Formula	Symmetry	System	Method	Remark	Result	experiment
trigonal Al6 Au1 Ni1 Pt2	#156	-	optPBE-vdW	-	ΔEf -0.75 eV atom⁻¹	-
tetragonal Ba5 Li1 Zn4	#123	-	PET-MAD-S 1.6 (machine-learned potential)	-	ΔEf -0.16 eV atom⁻¹	-
tetragonal Al4 Cu1 Ir3	#139	I4/mmm order with 42% unlike pairs	HSE06 hybrid DFT	-	density of electronic states g(E) within roughly 0.4 eV on either side of the Fermi level 0.188 states/eV per atom	-
Zr2AuNiCu2In2	P-4m2	-	HSE06 hybrid DFT	doubtful: it includes the strain energy of another functional's geometry	ΔEf -0.43 eV atom⁻¹	-
hexagonal C4 Ga4 Si1	#186	+1.5% biaxial strain in the (0001) plane	HSE06 hybrid DFT	-	lattice parameter a 3.349 angstrom; lattice parameter c 22.54 angstrom; D_calc 5.385 g/cm3; mean nearest-neighbor separation 1.976 angstrom; shortest C–neighbor distance in the first coordination shell 1.882 angstrom; longest C bond length in the first coordination shell 2.189 angstrom	-
Eu2Rh2Al8SiGe3	I4mm	-	GGA-PBEsol	-	lattice parameter a 5.900 angstrom; lattice parameter c 16.58 angstrom; D_calc 5.589 g/cm3; mean nearest-neighbor separation 2.560 angstrom; shortest Si–neighbor distance in the first coordination shell 2.384 angstrom; longest Si bond length in the first coordination shell 2.582 angstrom	-
triclinic C9H5N	#2	-1.5% biaxial strain in the (010) plane	r2SCAN+D3(BJ)	-	V/N 10.6 Å3/atom	unstrained C9H5N (P-1): volume 11.57 Å³/atom (173 K, diffraction)
trigonal Al10 Ta1 W1	#149	-	r2SCAN meta-GGA	-	density of electronic states g(E) within roughly 0.4 eV on either side of the Fermi level 0.331 states/eV per atom; Hill shear modulus 99.73 GPa; modulus of elasticity (Hill average) 238.8 GPa; elastic modulus C11 253.2 GPa; elastic modulus C12 68.51 GPa; elastic modulus C13 64.15 GPa	-
Rb4IrO4	C2/m	-	mBEEF	-	magnetization M 0.33 μ_B/atom	-
C18H10Cl2N2O4	P21/c	at 1.5 GPa	HSE06+D3(BJ)	-	theoretical energy gap 0.00 eV	-
hexagonal N1 Pb1 Sc1 Ti1	#187	-	GGA-PBEsol	-	density of electronic states g(E) within roughly 0.4 eV on either side of the Fermi level 0.555 states/eV per atom; Hill shear modulus 74.83 GPa; modulus of elasticity (Hill average) 186.9 GPa; highest Gamma-point phonon wavenumber of the calculated cell 533.0 1/cm; relative energy taking the P-3m1 atomic ordering with 0% unlike-species pairs as zero 14.02 meV/atom; Poisson's ratio (Voigt–Reuss–Hill average) 0.249	-
tetragonal Hg2 Se1 Te3 Zn2	#115	-	r2SCAN meta-GGA	-	median optical excitation energy 3.630 eV	-
tetragonal Ca2 Fe1 Ni3 P4	#115	-	HSE06 hybrid DFT	not the ground state; doubtful: the cell isn't fully relaxed	density of electronic states g(E) within roughly 0.2 eV on either side of the Fermi level 0.238 states/eV per atom; spin polarisation in the vicinity of the Fermi level -2.87 %; maximum site-projected spin moment 3.259 Bohr magnetons	-
trigonal Cu2 Ga1 O4 Sc1	#164	-	GGA-PBEsol	-	ΔEf -1.90 eV atom⁻¹	-
hexagonal S1 Se1 Sn1 Zn1	#186	-	r2SCAN meta-GGA	-	ΔEf -0.51 eV atom⁻¹	-
tetragonal Cu1 Ni4 Ru5	#123	-	GGA-PBEsol	-	min. optical phonon freq. at Γ (imag. as negative) 67.98 1/cm	-